Simulation summary

Within r2SCAN, CsNaPH (P3m1) is found to have a cell length a of 5.105 Å, a length of lattice vector c of 4.883 Å, a crystallographic density Dx of 2.830 g cm⁻³, a nearest-neighbor distance averaged over all atoms of 2.237 Å, a minimum first-shell distance around H of 1.440 Å and a maximum distance from H to its first-shell neighbors of 1.440 Å.
Within r2SCAN, monoclinic ordered Si0.5Ge0.5 (C2/m) (at 2 GPa) is found to have a cell length a of 12.91 Å, a b of 3.897 Å, a length of lattice vector c of 6.740 Å, a crystallographic density Dx of 4.006 g cm⁻³, a nearest-neighbor distance averaged over all atoms of 2.359 Å and a mean bond length between the Si site and its 4 nearest neighbours of 2.367 Å.
tetragonal Mo3TiV4 (P4/mmm) was studied in r2SCAN, where its cell length a equals 4.331 Å, its length of lattice vector c equals 6.160 Å, its crystallographic density Dx equals 7.754 g cm⁻³ and its nearest-neighbor distance averaged over all atoms equals 2.645 Å.
MoF2Cl2 (P2/c) (at 4.5 GPa) was studied in r²SCAN+rVV10, where its cell length a equals 4.631 Å, its b equals 7.587 Å, its length of lattice vector c equals 4.889 Å, its crystallographic density Dx equals 3.965 g cm⁻³, its nearest-neighbor distance averaged over all atoms equals 2.056 Å and its mean bond length between the Mo site and its 6 nearest neighbours equals 2.118 Å.
tetragonal GeRu2SiY2 (P4mm) (at 4 GPa) was studied in PBEsol, where its cell length a equals 4.150 Å, its length of lattice vector c equals 6.413 Å, its crystallographic density Dx equals 7.226 g cm⁻³, its nearest-neighbor distance averaged over all atoms equals 2.588 Å and its mean bond length between the Y site and its 10 nearest neighbours equals 3.023 Å.
tetragonal BiCa2OSbSr2 (I4mm) (+1% uniaxial strain along [001]) was studied in r2SCAN, where its cell length a equals 4.803 Å, its length of lattice vector c equals 17.26 Å, its crystallographic density Dx equals 5.024 g cm⁻³, its nearest-neighbor distance averaged over all atoms equals 2.795 Å, its minimum first-shell distance around Sb equals 3.305 Å and its maximum distance from Sb to its first-shell neighbors equals 3.442 Å.
FeB-type hafnium monosilicide (Pnma) (at 7.5 GPa) was studied in r2SCAN, where its cell length a equals 6.759 Å, its b equals 3.717 Å, its length of lattice vector c equals 5.159 Å, its crystallographic density Dx equals 10.58 g cm⁻³, its nearest-neighbor distance averaged over all atoms equals 2.540 Å and its minimum first-shell distance around Si equals 2.416 Å. When HfSi (FeB type, Pnma) at ambient pressure is measured, the density is 10.27 g/cm³. When HfSi (Pnma) is measured, a = 6.889, b = 3.772, c = 5.223 Å (diffraction, on the paper's own axes).
Within r2SCAN, SrNi2Si2 (I4/mmm) (-1.2% biaxial strain in the (001) plane) is found to have a cell length a of 4.000 Å, a length of lattice vector c of 10.37 Å, a crystallographic density Dx of 5.229 g cm⁻³, a nearest-neighbor distance averaged over all atoms of 2.463 Å, a minimum first-shell distance around Si of 2.279 Å and a maximum distance from Si to its first-shell neighbors of 2.279 Å.
Within r²SCAN+D3(BJ), triclinic Br2ClSc (P1) is found to have a cell length a of 6.521 Å, a b of 6.582 Å, a length of lattice vector c of 7.261 Å, a crystallographic density Dx of 3.448 g cm⁻³ and a nearest-neighbor distance averaged over all atoms of 2.568 Å.
LiBaP (P63/mmc) was studied in r2SCAN, where its cell length a equals 4.509 Å, its length of lattice vector c equals 8.723 Å, its crystallographic density Dx equals 3.790 g cm⁻³ and its nearest-neighbor distance averaged over all atoms equals 2.867 Å. Measurements on it find a = 4.5, c = 8.605 Å (diffraction cell quoted from ICSD 416890).
InAlSb2 (R3m) (-1.5% biaxial strain in the (0001) plane) was studied in r2SCAN, where its cell length a equals 4.434 Å, its length of lattice vector c equals 22.25 Å, its crystallographic density Dx equals 5.068 g cm⁻³, its nearest-neighbor distance averaged over all atoms equals 2.701 Å, its minimum first-shell distance around Sb equals 2.666 Å and its maximum distance from Sb to its first-shell neighbors equals 2.830 Å.
orthorhombic zirconium germanate (Cmmm) was studied in r2SCAN, where its cell length a equals 6.523 Å, its b equals 6.678 Å, its length of lattice vector c equals 3.062 Å, its crystallographic density Dx equals 5.673 g cm⁻³, its nearest-neighbor distance averaged over all atoms equals 1.936 Å and its average distance from Zr to its 6 nearest neighbors equals 2.082 Å.
Within r2SCAN, tetragonal RuTa4W (P4/mmm) is found to have a cell length a of 3.202 Å, a length of lattice vector c of 9.836 Å, a crystallographic density Dx of 16.61 g cm⁻³, a nearest-neighbor distance averaged over all atoms of 2.766 Å and an average distance from Ta to its 14 nearest neighbors of 2.986 Å.
Within r2SCAN, orthorhombic ordered PbSe0.6Te0.4 (Immm) (at 4 GPa) is found to have a cell length a of 4.364 Å, a b of 6.185 Å, a length of lattice vector c of 21.80 Å, a crystallographic density Dx of 8.627 g cm⁻³, a nearest-neighbor distance averaged over all atoms of 3.045 Å and a minimum first-shell distance around Se of 3.007 Å.
Within r2SCAN, BaCa2S3 (Immm) is found to have a cell length a of 4.170 Å, a b of 6.039 Å, a length of lattice vector c of 12.66 Å, a crystallographic density Dx of 3.268 g cm⁻³, a nearest-neighbor distance averaged over all atoms of 2.878 Å and an average distance from S to its 6 nearest neighbors of 2.987 Å.
Within HSE06, hexagonal Hf2N2Se (P63/mmc) (-0.75% biaxial strain in the (0001) plane) is found to have a cell length a of 3.588 Å, a length of lattice vector c of 13.24 Å, a crystallographic density Dx of 10.44 g cm⁻³, a nearest-neighbor distance averaged over all atoms of 2.270 Å, a minimum first-shell distance around N of 2.116 Å and a maximum distance from N to its first-shell neighbors of 2.172 Å.